Simulation summary

[HSE06] zincblende CaO: calculated least direct gap = 5.35 eV, density = 2.63 g/cm³, energy above competing phases = 213 meV/atom [experiment: CaO (Fm-3m): smallest direct gap = 7.08 eV (assigned to Γ though others put the least direct gap at X, at an unstated temperature), density = 3.32 g/cm³ (293 K, approximate)]
[r²SCAN] In4As3P (space group P-43m), (100) surface: adsorption energy of whole CH4 in r2SCAN = -0.12 eV
[r²SCAN] Pd4PbSb3 (space group P-6m2, hexagonal), (21-30)-oriented surface: surface energy = 0.83 J/m2
[r2SCAN+U, scaled to measurement] Ba2SrTeO6 (space group R-3, rhombohedral): energy of Mn²⁺'s emission from r2SCAN+U = 2.39 eV
[HSE06] Cu2CdSnTe3S (space group Cm): volume = 28.0 Å³/atom
[r²SCAN] SrAu3In3 (space group Pmmn, orthorhombic): volume = 23.5 Å³/atom
[r²SCAN] TbPdTl (space group P-62m), (11-21) surface: adsorption energy of H by r2SCAN = -0.63 eV, adsorption energy of S by r2SCAN = -2.564 eV, adsorption energy of H less that of S by r2SCAN = 1.94 eV
[r2SCAN+U] Co10SnGe2O16 (space group R-3m, rhombohedral): formation energy = -1.46 eV/atom